DFT results

Task: estimate the revPBE result for SrNiOS (Pmmm, #47).
Answer: formation enthalpy -1.17 eV per atom

Task: estimate the PBEsol result for HfZrGe2Se8 (C222, #21) (at 4 GPa).
Answer: DOS within ~0.4 eV of E_F 0.542 states/eV per atom

Task: estimate the LDA result for InVS2Se2 (Cm, #8).
Answer: DOS within ~0.2 eV of E_F 0.322 states/eV per atom, spin polarisation near the Fermi level 57.52 % and largest atomic spin magnetic moment 2.022 μB

Task: estimate the PBE+U result for BaCrSiO5 (C2/c, #15).
Answer: largest atomic spin magnetic moment 2.410 μB

Q: What does MACE-MPA-0 (machine-learned potential) give for Al3PAs2 (P3m1, #156) (-3% uniaxial strain along [11-20])?
A: The atomic volume is 22.1 Å³ per atom.

Q: What does LDA give for SiPBr (Ima2, #46) (+3% uniaxial strain along [001]) (remark: doubtful: it relaxed to a cell whose proportions differ from the given one's by over 8%)?
A: The atomic volume is 24.6 Å³ per atom.

Q: What does PBE give for WMoO6 (P4cc) (-0.5% biaxial strain in the (001) plane)?
A: The atomic volume is 13.7 Å³ per atom.

Task: estimate the PBE result for In3Sb (Pmm2, #25).
Answer: DOS within ~0.2 eV of E_F 0.500 states/eV per atom and average Fermi velocity 8.296 10⁵ m/s

Q: What does PBE give for Hf2SiGe (Pmmm, #47)?
A: The formation enthalpy is -0.45 eV per atom.

Task: estimate the r2SCAN result for ZnSnO2 (Imma, #74).
Answer: lattice parameter a 5.446 Å, lattice constant b 5.534 Å, lattice parameter c 9.162 Å, volumetric mass density 5.197 g cm⁻³, mean nearest-neighbor separation 2.055 Å and shortest Sn–X distance (X in the first shell) 2.216 Å

Task: estimate the r2SCAN result for FeNiO2 (P4/mmm, #123).
Answer: magnetization M 1.50 μ_B/atom

Q: What does PBE0 give for InGaScAlO6 (Cm, #8) (-1.2% biaxial strain in the (001) plane)?
A: The calculated E_g is 5.45 eV.

Task: estimate the PBEsol result for TaSiC2 (P3m1, #156) (P3m1 order with 12% unlike pairs).
Answer: volumetric mass density 7.972 g cm⁻³, mean nearest-neighbor separation 1.962 Å, lattice parameter a 3.209 Å and lattice parameter c 21.78 Å

Task: estimate the non-SCC DFTB (tight binding) result for 3C-SiC (F-43m).
Answer: atomic volume 10.5 Å³ per atom
Measurements on SiC (F-43m) find a volume of 10.35 Å³/atom (diffraction).

Task: estimate the PBE+D3(BJ) result for wurtzite GaSb (P63mc, #186) (-3% biaxial strain in the (10-10) plane).
Answer: strain energy E_s 19.06 meV/atom and average of the two in-plane principal stresses (tension taken as positive) -3.538 GPa

Task: estimate the PBE result for wurtzite MnSe (remark: not the ground state).
Answer: atomic volume 26.2 Å³ per atom
Experiment gives MnSe (P63mc) a volume of 24.70 Å³/atom (diffraction).